## Heusler FeCo<sub>2</sub>Ga, +1.5% [111] uniaxial strain
hybrid DFT (HSE06) results
calculated electronic band gap: 0.00 eV
experiment: unstrained FeCo2Ga (Fm-3m): band gap 0 eV (metallic, no gap)

## rhombohedral Ca<sub>2</sub>LaTaO<sub>6</sub> (space group R-3)
MS0 results
calculated electronic band gap: 4.24 eV

## monoclinic NaO<sub>3</sub> (space group P2<sub>1</sub>), uniaxial strain ∥ [001]: +1%, transverse dimensions constant
DFT (r2SCAN) results
calculated electronic band gap: 0.00 eV

## tetragonal Sr<sub>2</sub>Fe<sub>2</sub>OSe<sub>2</sub>F<sub>2</sub> (space group I4/mmm), at p = 8 GPa
DFT (r2SCAN) results
cell volume per atom: 15.7 Å^3/atom

## tetragonal EuLa<sub>2</sub>O<sub>4</sub>I (space group P4/mmm)
LDA+U results
magnetic moment: 0.75 μB/atom

## ZnO, [1-100]–[11-20] shear strain: +4.5%
DFT (LDA) results
calculated electronic band gap: 0.74 eV
experiment: unstrained ZnO (P63mc): band gap 3.37 eV (300 K)

## hexagonal MgSc<sub>4</sub>C<sub>2</sub>S (space group P-6m2)
DFT-PBEsol results
B<sub>0</sub>: 82 GPa

## CsSnF2Br (space group Cm), +1.5% uniaxial strain along [010]
DFT-PBEsol results
lowest zone-centre optic mode frequency (negative when imaginary): 45.37 1/cm
⟨ε<sub>∞</sub>⟩: 3.257
mean long-wavelength refractive index: 1.805

## Ni2CuZn4 (space group I4/mmm)
hybrid DFT (HSE06) results
mean density of states in a window of roughly ±0.2 eV centred on E<sub>F</sub>: 0.262 states/eV per atom
stiffness matrix element C11: 111.1 GPa
stiffness matrix element C12: 123.5 GPa
stiffness matrix element C13: 103.6 GPa
stiffness matrix element C33: 148.6 GPa
stiffness matrix element C44: 70.43 GPa

## KRbAl2O4 (space group I-4)
r²SCAN+D3(BJ) results
reciprocal of the direction-averaged inverse hole effective mass: 1.938 m0
frequency of the highest optical mode at Γ in the computed cell: 881.6 1/cm
energy of mixing ΔE<sub>mix</sub> (reference states: RbAlO<sub>2</sub> and KAlO<sub>2</sub>, both in space group I-42d): 5.933 meV/atom

## MgZnO2 (space group Cmmm)
rigid-ion Morse (force field) results
cell volume per atom: 12.4 Å^3/atom

## TiZrZn2 (space group Fm-3m), on the lattice of HfZrZn2
PBEsol+DMFT results
maximum dynamically screened moment of a d shell in the paramagnetic state: 0.303 μ_B
largest instantaneous d-electron local moment: 1.764 μ_B
mass enhancement m*/m: 1.234